DFT results

## SrCaFeSnO₆ (F4̄3m)
GGA-PBEsol results
ΔE_f: -2.10 eV per atom

## ordered AlAs₀.₈₇₅Sb₀.₁₂₅ (I4̄2m)
GGA-PBEsol results
ΔE_f: -0.38 eV per atom

## Al₃Se₂ (R3̄m)
MS1 results
ΔE_f: -0.26 eV per atom

## YScAl₄ (Pmma)
GGA-PBEsol results
ΔE_f: -0.52 eV per atom

## Mo₃NbC₂N₂ (R3̄m)
r2SCAN meta-GGA results
ΔE_f: -0.25 eV per atom

## CaB₂O₃F₂ (P31m)
RPA@r2SCAN results
ΔE_f: -3.14 eV per atom

## Sn2GeSeTe2 (P3m1)
r2SCAN meta-GGA results
ΔE_f: -0.22 eV per atom

## ordered ZnSe₀.₁₂₅S₀.₃₇₅Te₀.₅ (C2)
PET-OMat-S (machine-learned potential) results
ΔE_f: -0.60 eV per atom

## MgIrCuZn (Pmmm)
r2SCAN meta-GGA results
ΔE_f: -0.26 eV per atom

## ZrNb₃Co (R3m)
PET-OMat-S (machine-learned potential) results
ΔE_f: 0.09 eV per atom

## LiRuS₃ (R3̄)
HSE06 hybrid DFT results
remark: doubtful: it includes the strain energy of another functional's geometry
ΔE_f: -0.40 eV per atom

## Ta₅Ga₃ (I4/mcm)
r2SCAN+rVV10 results
remark: doubtful: it includes the strain energy of another functional's geometry
ΔE_f: -0.34 eV per atom
experimental value: formation enthalpy = -226.4 kJ/mol (powder, direct synthesis calorimetry at 1373 K)

## NbW₄Mo₅ (P4/mmm)
PET-OMat-S (machine-learned potential) results
ΔE_f: -0.04 eV per atom

## Cu₃TeS₃F (R3m)
PBEsol+D3 results
ΔE_f: -0.44 eV per atom

## Eu₃ScPt₄ (P4/mmm)
SevenNet-0 (machine-learned potential) results
ΔE_f: -1.01 eV per atom

## IrNiAg₂Al₆ (Amm2)
HSE06 hybrid DFT results
remark: doubtful: it includes the strain energy of another functional's geometry
ΔE_f: -0.33 eV per atom